First-principles data

Compound & Symmetry & System & experiment & Functional & Remark & Result \\
\hline
MoN2 & P63/mmc & at 10 GPa & - & HSE & - & calculated minimum direct band gap 1.705 eV \\
YTlSe2 & P6_3/mmc, No. 194 & - & - & GGA-PBEsol & - & calculated minimum direct band gap 1.997 eV \\
W2Mo2Te5Se3 & Pm, No. 6 & - & - & HSE & - & calculated minimum direct band gap 1.178 eV \\
In3GaS3Se3 & R3, No. 146 & -1% biaxial strain in the (0001) plane & - & r²SCAN & doubtful: the gap is so narrow that the bands may be crossed or inverted & calculated minimum direct band gap 0.072 eV \\
Mg2Cd3Te5 & I-4m2, No. 119 & +0.8% uniaxial strain along [100] & Cd0.6Mg0.4Te (alloy, F-43m): band gap 2.35 eV (film, 5 K) & TASK & - & calculated minimum direct band gap 2.647 eV \\
NaSrRhF6 & P312 & - & - & HSE & - & calculated minimum direct band gap 4.694 eV \\
K2GaAlO4 & P2/m, No. 10 & - & - & HISS+SOC & - & calculated minimum direct band gap 7.019 eV; directional harmonic mean hole mass ⟨1/m_h*⟩⁻¹ 1.291 m₀; Voigt–Reuss–Hill shear modulus 80.23 GPa; modulus of elasticity (Hill average) 202.2 GPa; Voigt-Reuss-Hill Poisson ratio ν_VRH 0.260; longitudinal sound velocity v_l (polycrystalline) 7.548 km/s \\
Zn2Ga3AlO8 & R-3m & +3% biaxial strain in the (0001) plane & - & PBEsol+D3(BJ) & - & calculated minimum direct band gap 2.430 eV \\
Al2PAs & Pmc2_1, No. 26 & on the lattice of Al2PSb & - & CAM-B3LYP & - & calculated minimum direct band gap 4.948 eV \\
half-Heusler HfCoBi & - & - & - & LDA & - & calculated minimum direct band gap 1.608 eV \\
tungstenite (WS2) & P6_3/mmc, No. 194 & +4.5% shear strain between [0001] and [1-100] & unstrained WS2 (P63/mmc): smallest direct gap 1.98 eV (300 K, A exciton transition energy, exciton binding not added) & HSE06+D3 & - & calculated minimum direct band gap 2.322 eV; energy relative to the unstrained structure 1.258 meV/atom; shearing stress 0.451 GPa \\
KNaTl2I4 & P2/m & -3% uniaxial strain along [100] & - & revM11 & - & calculated minimum direct band gap 7.709 eV \\